DFT results

GW (G0W0@HSE06) gives La6SeSO6 [R3, No. 146] a computed band gap of 1.4 eV. PBEsol predicts that ZnGa2S2Te2 [P1] has a computed band gap of 1.4 eV. PBEsol gives Ag2AsSe3 (010) [Imm2, No. 44] (12.0 Å slab) a computed band gap of 0.0 eV. r2SCAN predicts that GaAu2BaGe (100) [P4/nmm, No. 129] (6.9 Å slab) has a computed band gap of 0.0 eV. HSEsol predicts that Ni7Ca3SiGe [R3m, No. 160] has a computed band gap of 0.0 eV. HSE06 gives the (11-20) surface of Sr2BiI [R-3m] (7.3 Å film) a computed band gap of 0.8 eV. HSE06 predicts that ordered Mg0.25Zn0.75O (001) [C2/m, No. 12] (11.1 Å slab) has a computed band gap of 3.3 eV. Measurements on Mg0.25Zn0.75O (alloy, P63mc) find a band gap of 3.83 eV (film, optical absorption). HSE12s predicts that TiNaK2OF5 (100) [I4mm, No. 107] (11.7 Å slab) has a computed band gap of 6.4 eV. r2SCAN predicts that UGeTe (100) [I4/mmm, No. 139] (4.1 Å slab) has a computed band gap of 0.0 eV. r2SCAN predicts that the (110) surface of AgHS [Ama2] (8.6 Å film) has a computed band gap of 2.0 eV. HSE06 gives AlZr5 [P-62m, No. 189] a computed band gap of 0.0 eV. vdW-DF-cx predicts that ordered TaSe0.25S1.75 [Pm, No. 6] has a computed band gap of 0.0 eV. mBEEF predicts that Ti2SbTe2 [R-3m] has a computed band gap of 0.0 eV. PBEsol predicts that VW8 [I4/mmm] has a computed band gap of 0.0 eV. PBEsol gives the (101) surface of Ti5AlSb2 [I4/mcm] (6.9 Å film) a computed band gap of 0.0 eV. PBEsol+DMFT predicts that the (010) surface of TaRuSi [P21/m] (3.7 Å film) has a computed band gap of 0.0 eV. As measured, bulk TaRuSi (Ima2) has a band gap of 0 eV (a metal, no gap). BEEF-vdW predicts that ZnPtZr [P-62m, No. 189] has a computed band gap of 0.0 eV. HISS predicts that Nb2WCrC2 [P4mm] has a computed band gap of 0.0 eV. HSE06 gives a 2D form of Mn2GeBr6 [C2/m, No. 12] (number of layers: 1) a computed band gap of 3.9 eV. HSE06 gives BiSn2Ag (001) [Cmcm, No. 63] (4.3 Å slab) a computed band gap of 0.0 eV. BEEF-vdW gives the (11-20) surface of Sr2NiCu [R3m] (6.2 Å film) a computed band gap of 0.0 eV. PBEsol gives CdMg2CaTe4 [I4/mmm, No. 139] a computed band gap of 0.2 eV. r2SCANh gives ordered Ga0.75In0.25As0.875Sb0.125 [Cm, No. 8] a computed band gap of 0.9 eV. optB86b-vdW predicts that the (010) surface of ScZr4In [Cmmm] (21.2 Å film) has a computed band gap of 0.0 eV. r2SCAN gives SnCdAsSb (010) [Cc, No. 9] (17.9 Å slab) a computed band gap of 0.6 eV. HSE06 gives the (0001) surface of AmCl3 [P63/m] (8.2 Å film) (remark: doubtful) a computed band gap of 2.2 eV. HSE06 predicts that Al3Ni2W3 [P-62m, No. 189] has a computed band gap of 0.0 eV. HSE06+D3 gives a sheet of GaAlS3 [Cmc21] (2 layers) a computed band gap of 3.8 eV. HSE06+D3(BJ) gives Sn2NbTe2S2Se2 [Cm, No. 8] a computed band gap of 0.0 eV. HISS predicts that the (001) surface of wolframite-type FeVO4 [P2/c] (9.5 Å film) (remark: not the ground state) has a computed band gap of 3.3 eV. As measured, bulk FeVO4 (phase I, P-1) has a band gap of 2.1 eV. HSE06 gives Mo3Ta5 (010) [C2/m, No. 12] (6.4 Å slab) a computed band gap of 0.0 eV. mBEEF predicts that PdPtSrO6 [P312, No. 149] has a computed band gap of 0.0 eV.